{"formula": "Cu2HgO3", "sg": "No. 15", "xc": "DFT-r2SCAN", "highest magnetic moment on any atom [Bohr magnetons]": 0.59, "saturation magnetization [T]": 0.00, "FM stabilisation energy against the most favourable competing order [meV per magnetic atom]": -28.3}
{"formula": "Ti2TaFe4Ru2Ge3", "sg": "No. 139", "xc": "DFT-r2SCAN", "G [GPa]": 121, "Young's modulus [GPa]": 303}
{"formula": "Al4C7", "sg": "R-3m", "case": "no spin", "xc": "r²SCAN+rVV10", "formation enthalpy [eV atom⁻¹]": 0.18}
{"formula": "ScNbF7", "sg": "Imm2", "xc": "r²SCAN+rVV10", "mean atomic volume [Å3/atom]": 13.5}
{"formula": "Sc4Zr5S9", "sg": "No. 187", "xc": "r²SCAN+rVV10", "mean atomic volume [Å3/atom]": 17.7}
{"formula": "NiFeAl2S5", "sg": "No. 10", "xc": "r²SCAN+rVV10", "magnetic moment [μB per atom]": 0.00}
{"formula": "Os3IrB4", "sg": "No. 187", "xc": "DFT-r2SCAN", "theoretical Eg [eV]": 0.00}
{"formula": "diboron trisulfide (B2S3)", "sg": "No. 146", "xc": "DFT-HSE06", "theoretical minimum direct energy gap [eV]": 3.49}
{"formula": "SrMnGa2O6", "sg": "No. 15", "case": "compare: mixture", "xc": "BEEF-vdW against the same mixture relaxed again", "E(compound) − E(competing-phase mixture) in BEEF-vdW [meV/atom]": 3}
{"formula": "Ba2Ag4O3", "sg": "No. 71", "xc": "DFT-r2SCAN", "density ρ [g/cc]": 7.64, "formation energy with respect to competing phases [meV/atom]": 30, "cohesive energy per atom [eV atom⁻¹]": 4.01, "DOS at EF [per eV per atom]": 0.17}
{"formula": "HgBeTe2(101)", "sg": "No. 84", "xc": "r²SCAN+rVV10", "ionization energy [eV]": 5.65}
{"formula": "Na2RuF6", "sg": "No. 136", "xc": "DFT-r2SCAN", "density ρ [g/cc]": 3.49, "formation energy with respect to competing phases [meV/atom]": -59, "cohesive energy per atom [eV atom⁻¹]": 4.05}
{"formula": "InV2O4", "sg": "I41/amd", "xc": "DFT-HSE06", "mean AM spin splitting at the HSE06 level [eV]": 0.171}
{"formula": "Pd2HfO5", "sg": "No. 166", "xc": "DFT-r2SCAN", "density ρ [g/cc]": 8.07, "formation energy with respect to competing phases [meV/atom]": 303, "cohesive energy per atom [eV atom⁻¹]": 5.04, "DOS at EF [per eV per atom]": 0.40}
{"formula": "rock-salt strontium selenide", "case": "no spin", "xc": "DFT-r2SCAN", "mean atomic volume [Å3/atom]": 30.9, "measured": "SrSe (Fm-3m): volume = 30.23 Å³/atom (diffraction)"}
{"formula": "CaBiGaB2O7", "sg": "No. 35", "xc": "DFT-r2SCAN", "compression modulus [GPa]": 153}
{"formula": "S6O18", "sg": "P-1", "xc": "r²SCAN+D4", "G [GPa]": 8, "Young's modulus [GPa]": 19}
{"formula": "Ti3Sb4", "sg": "No. 12", "xc": "r²SCAN+rVV10", "formation enthalpy [eV atom⁻¹]": -0.42}
{"formula": "Ir(OH)3", "sg": "No. 19", "xc": "DFT-r2SCAN", "density ρ [g/cc]": 7.66, "formation energy with respect to competing phases [meV/atom]": 63, "cohesive energy per atom [eV atom⁻¹]": 4.15}
{"formula": "Fe2ZnAl3(001)", "sg": "No. 98", "xc": "DFT-r2SCAN", "surface formation energy [J m-2]": 1.90}
{"formula": "TiCO3", "sg": "No. 65", "xc": "r²SCAN+U+rVV10", "magnetic moment [μB per atom]": 0.00}
{"formula": "Ni2Cr2Se5", "sg": "No. 11", "xc": "r²SCAN+rVV10", "formation enthalpy [eV atom⁻¹]": -0.59}
{"formula": "CaAs2Se4", "sg": "No. 5", "xc": "DFT-r2SCAN", "formation enthalpy [eV atom⁻¹]": -0.70}
{"formula": "BaLaNb2O7", "sg": "No. 74", "xc": "DFT-r2SCAN", "magnetic moment [μB per atom]": 0.09}
{"formula": "NaCa6Mn7Te14", "sg": "No. 148", "xc": "DFT-r2SCAN", "mean atomic volume [Å3/atom]": 28.4}
{"formula": "Y2ReFe3", "sg": "R-3m", "xc": "DFT-r2SCAN", "highest magnetic moment on any atom [Bohr magnetons]": 2.63, "saturation magnetization [T]": 0.00, "Fermi-level spin polarization magnitude [%]": 0.00, "FM stabilisation energy against the most favourable competing order [meV per magnetic atom]": -113}
{"formula": "IrV2O7", "sg": "No. 140", "xc": "r²SCAN+rVV10", "mean atomic volume [Å3/atom]": 11.9}
{"formula": "Cu2PtSi", "sg": "Pnma", "xc": "DFT-r2SCAN", "mean atomic volume [Å3/atom]": 13.2}
{"formula": "Ag2CdGeTe4", "sg": "No. 121", "xc": "r²SCAN+rVV10", "density ρ [g/cc]": 5.98, "formation energy with respect to competing phases [meV/atom]": 12, "cohesive energy per atom [eV atom⁻¹]": 2.88}
{"formula": "Cs3SiTe3", "sg": "C2/m", "case": "ion: Cs, by: vacancy, directions: 1", "xc": "a learned potential (on structures that it relaxed and DFT didn't)", "diffusion barrier of cesium vacancies along the easiest route, computed with a machine-learning force field (MLFF) [eV]": 0.27}
{"formula": "ZnNiRhO4", "sg": "Imma", "xc": "r²SCAN+U", "G [GPa]": 61, "Young's modulus [GPa]": 165}
{"formula": "SrTiC", "sg": "No. 12", "xc": "DFT-r2SCAN", "remark": "the magnetic order is undecided", "magnetic moment [μB per atom]": 0.10}